DFT results

delafossite copper(I) aluminate [R-3m] / DFT (PBEsol) / volume: 10 Å³ per atom [observed: volume = 10.04 Å³/atom (diffraction)]
cubic ZnPb3 [Fm-3m] / revPBE / volume: 30 Å³ per atom
monoclinic MgTiO3 (magnesium metatitanate) [C2/m], +3% biaxial strain in the (001) plane / MACE-MPA-0+D3(BJ) (machine-learned potential) / volume: 11 Å³ per atom [observed: unstrained MgTiO3 (R-3): volume = 10.25 Å³/atom (diffraction)]
monoclinic Fe7Co5Ni2 [P2/m] / EAM (force field) / volume: 11 Å³ per atom
Cs2Rb4Fe2O5 [C2/m] / PBE+U / volume: 24 Å³ per atom
trigonal S (sulphur) [P3121] / r2SCAN meta-GGA (remark: doubtful: it relaxed to a cell whose proportions differ from the given one's by over 8%) / volume: 27 Å³ per atom [observed: S (Fddd): volume = 25.32 Å³/atom (diffraction)]
tetragonal CaSnO2 [P4mm] / DFT-LDA / volume: 17 Å³ per atom
orthorhombic TaNb2N3 [Immm] / MACE-MPA-0 (machine-learned potential) / volume: 11 Å³ per atom
orthorhombic Li2HgCrF7 [Ima2] / PBE+U / volume: 13 Å³ per atom
trigonal Ga6P5As [P3m1], +2% biaxial strain in the (0001) plane / GFN1-xTB (tight binding) / volume: 23 Å³ per atom
orthorhombic Ba2LaCo3O7 [Pmmm] / DFT (PBEsol) / volume: 13 Å³ per atom
rhombohedral graphite (carbon), started as C2/m / rVV10 / volume: 9 Å³ per atom [observed: volume = 8.74 Å³/atom (diffraction)]
trigonal SrAlSiH [P3m1] / optB88-vdW / volume: 19 Å³ per atom
SnSi2CGe2 [P3m1], +1% biaxial strain in the (0001) plane / DFT-LDA / volume: 19 Å³ per atom
monoclinic Li5TaO5 [C2/m], -0.75% uniaxial strain along [100] / PET-MAD-S 1.6 (machine-learned potential) / volume: 10 Å³ per atom
orthorhombic Ga4P2AsSb [Pmm2] / DFT (PBE) / volume: 24 Å³ per atom
CoAl [C2/m], +2% biaxial strain in the (010) plane / DFT (PBE) / volume: 12 Å³ per atom
orthorhombic Rh2Co4Ni [Imm2], -1.6% biaxial strain in the (100) plane / DFT (PBE) / volume: 12 Å³ per atom
LiAlO2 [P41212], +1% biaxial strain in the (001) plane / PET-OMAD-S (machine-learned potential) / volume: 11 Å³ per atom [observed: unstrained LiAlO2 (P41212): volume = 10.43 Å³/atom (345 K, diffraction)]
orthorhombic ZrTa [Cmmm] / DFT (PBEsol) / volume: 19 Å³ per atom
orthorhombic V3GeN [Cmcm] / r2SCAN meta-GGA / volume: 12 Å³ per atom
monoclinic Ge2Sb2Se5 [Cm] / PET-OMat-S (machine-learned potential) / volume: 27 Å³ per atom
orthorhombic tridymite (silicon dioxide) [C2221] / DFT (PBE) / volume: 16 Å³ per atom [observed: volume = 15.08 Å³/atom (diffraction)]
MgGeO3 [C2/m], -2% biaxial strain in the (001) plane / DFT (PBEsol) / volume: 11 Å³ per atom [observed: unstrained MgGeO3 (C2/c): volume = 10.88 Å³/atom (293 K, diffraction)]
orthorhombic TiNiGe [Pnma] / BLYP / volume: 15 Å³ per atom
cubic Mg3CuO4 [Pm-3m] / DFT (PBE) / volume: 10 Å³ per atom
tetragonal In3GaP4 [P-4m2] / PBE+D3 / volume: 24 Å³ per atom
tetragonal Ba2RuSnO6 [P4/mmm] / MACE-MPA-0 (machine-learned potential) / volume: 14 Å³ per atom
hexagonal Mg7Ti [P-6m2], +1.5% biaxial strain in the (0001) plane / SevenNet-l3i5 (machine-learned potential) / volume: 22 Å³ per atom
tetragonal NaMgSb [P4/nmm] / WC / volume: 27 Å³ per atom [observed: volume = 27.57 Å³/atom (diffraction)]
wurtzite CdTe [P63mc] / r2SCAN meta-GGA / volume: 35 Å³ per atom [observed: CdTe (F-43m): volume = 34.01 Å³/atom (diffraction)]
hexagonal Sr2Br3I [P-6m2], +1.5% biaxial strain in the (10-10) plane / DFT-LDA / volume: 46 Å³ per atom